Simulation summary

Pd3Mg (space group Pmmn)
functional: DFT-r2SCAN
remark: doubtful
refractive index n (λ = 589 nm): 2.632

GeMg4O5 (space group I4/mmm), at 5 GPa
functional: DFT-PBEsol
refractive index n (λ = 589 nm): 2.137
refractive index n (λ = 193 nm): 2.169
imaginary refractive index (193 nm): 0.921

Pt3NiSi8 (space group Pm-3m), -1.2% biaxial strain parallel to (110)
functional: DFT-PBEsol
remark: doubtful
refractive index n (λ = 589 nm): 3.586
imaginary refractive index (589 nm): 2.187

Co2NbSi (space group Fm-3m)
functional: DFT-PBEsol
remark: doubtful: two programs disagree under PBEsol
refractive index n (λ = 589 nm): 5.040

Hf2CN (space group C2/m), P = 4.5 GPa
functional: DFT-PBEsol
refractive index n (λ = 589 nm): 1.210
refractive index n (λ = 193 nm): 2.488

ordered SrIn0.5Ga1.5Ag2 (space group P-4m2)
functional: SCAN
refractive index n (λ = 589 nm): 1.433
refractive index n (λ = 193 nm): 1.009
imaginary refractive index (193 nm): 1.635

As2Ir2O7 (space group Fd-3m)
functional: DFT-r2SCAN
remark: doubtful: two programs disagree under PBEsol
refractive index n (λ = 589 nm): 1.802
imaginary refractive index (193 nm): 1.909

NiFe3N4 (space group P-43m)
functional: DFT-PBEsol
remark: doubtful: two programs disagree under PBEsol
refractive index n (λ = 589 nm): 2.376
imaginary refractive index (193 nm): 1.286

Pt3Ti (space group Pmmn)
functional: DFT-PBEsol
remark: doubtful: two programs disagree under PBEsol
refractive index n (λ = 589 nm): 4.665
refractive index n (λ = 193 nm): 1.088

MoTe2 (space group P-6m2), P = 2 GPa
functional: rev-vdW-DF2
remark: doubtful
refractive index n (λ = 589 nm): 4.275
measured: MoTe2 (2H, P63/mmc) at ambient pressure: refractive index 3.3 (at 1550 nm, along c, spectroscopic ellipsometry)

OsV3Hf2 (space group R-3m)
functional: DFT-r2SCAN
remark: doubtful: two programs disagree under PBEsol
refractive index n (λ = 589 nm): 3.649
imaginary refractive index (589 nm): 4.759
imaginary refractive index (193 nm): 2.491

Sn6S2PoTe3 (space group C2/m), +2.25% uniaxial strain parallel to [010]
functional: DFT-r2SCAN
remark: doubtful
refractive index n (λ = 589 nm): 4.137

CsCl-type RuTi, +6.75% shear, axes [110] and [001]
functional: DFT-r2SCAN
remark: doubtful: two programs disagree under PBEsol
refractive index n (λ = 589 nm): 5.473
imaginary refractive index (193 nm): 2.858

PdPt3Si8 (space group Pm-3m)
functional: DFT-r2SCAN
remark: doubtful
refractive index n (λ = 589 nm): 3.431
refractive index n (λ = 193 nm): 2.243

CdPb3Se4 (space group Amm2), P = 4 GPa
functional: GW (G0W0@HSE06)
remark: doubtful
refractive index n (λ = 589 nm): 5.366
imaginary refractive index (589 nm): 1.003

HfS5 (space group Cmcm)
functional: rev-vdW-DF2
refractive index n (λ = 589 nm): 3.278
refractive index n (λ = 193 nm): 2.036
imaginary refractive index (193 nm): 2.030

GaZnNO (space group Pca21)
functional: DFT-HSE06
refractive index n (λ = 589 nm): 2.149
refractive index n (λ = 193 nm): 2.331
imaginary refractive index (193 nm): 0.437

RbBrI6 (space group R-3m)
functional: DD-RSH-CAM
remark: doubtful
refractive index n (λ = 589 nm): 2.690
imaginary refractive index (589 nm): 0.000

VTlBr6 (space group F-43m)
functional: DFT-PBEsol
remark: doubtful: two programs disagree under PBEsol
refractive index n (λ = 589 nm): 1.884

Ru6TiScB (space group I-4m2)
functional: DFT-r2SCAN
remark: doubtful: two programs disagree under PBEsol
refractive index n (λ = 589 nm): 4.329

InAgAuCu (space group Pmm2)
functional: SOGGA11
remark: doubtful
refractive index n (λ = 589 nm): 1.721

Co5IrMo2 (space group Amm2)
functional: DFT-r2SCAN
remark: doubtful: two programs disagree under PBEsol
refractive index n (λ = 589 nm): 5.646
imaginary refractive index (589 nm): 5.096
imaginary refractive index (193 nm): 2.421

Co5PtMo2 (space group Amm2)
functional: DFT-r2SCAN
remark: doubtful: two programs disagree under PBEsol
refractive index n (λ = 589 nm): 5.430
imaginary refractive index (589 nm): 5.220
imaginary refractive index (193 nm): 2.278

AlAu6 (space group R-3)
functional: mBEEF
remark: doubtful
refractive index n (λ = 589 nm): 1.267